PBEsol gives rhombohedral ordered LaAl0.5Ga0.5O3 in #148 a static dielectric constant of 29.
SevenNet-0 (machine-learned potential) predicts that rhombohedral Ba8Ni3Pt in #166 has an energy of mixing from Ba2Pt and Ba2Ni in the R-3m structure of 3.678 meV/atom.
In experiments on Sr2MnWO6 (P21/c), the ordered moment is 4.54 μB (for Mn, 2.4 K, neutron powder diffraction). PBEsol gives cubic double perovskite Sr2MnWO6 a largest spin moment on one atom of 1.255 μB.
r²SCAN+SOC gives cubic ScLaZnIn in #216 a formation energy of -0.4 eV/atom.
LDA gives orthorhombic Rb2AuBr3Cl in #38 a formation energy of -1.3 eV/atom.
PBEsol gives orthorhombic YAl2N3 in #44 a lowest optical phonon at the zone centre (negative if imaginary) of 168.5 cm⁻¹, a mean electronic relative permittivity of 5.929 and a long-wavelength refractive index (mean over directions) of 2.435.
r2SCAN predicts that TaWSi2C4 in P3m1 has a lowest optical phonon at the zone centre (negative if imaginary) of 78.34 cm⁻¹.
PBEsol predicts that tetragonal Rh5Cd in #123 (+2.4% uniaxial strain along [110]) has a volume of 14 Å³/atom.
PBEsol predicts that tetragonal RuPt2Li in #123 has a volume of 14 Å³/atom.
optPBE-vdW predicts that monoclinic PtSSe in #12 has a volume of 23 Å³/atom.
Experimentally, Ni3Al (Pm-3m) has an ordered moment of 0.075 μB (cubic Cu3Au type (L1_2), for Ni, magnetisation). LDA gives gamma′-Ni3Al in #221 a density of states within about 0.2 eV of the Fermi level of 1.075 states/eV per atom, a mean Fermi velocity of 2.214 10⁵ m/s, a spin polarisation near the Fermi level of -15.22 % and a largest spin moment on one atom of 0.119 μB.
HSE06 predicts that rhombohedral CsNa2YCl6 in #146 has a calculated band gap of 6.6 eV.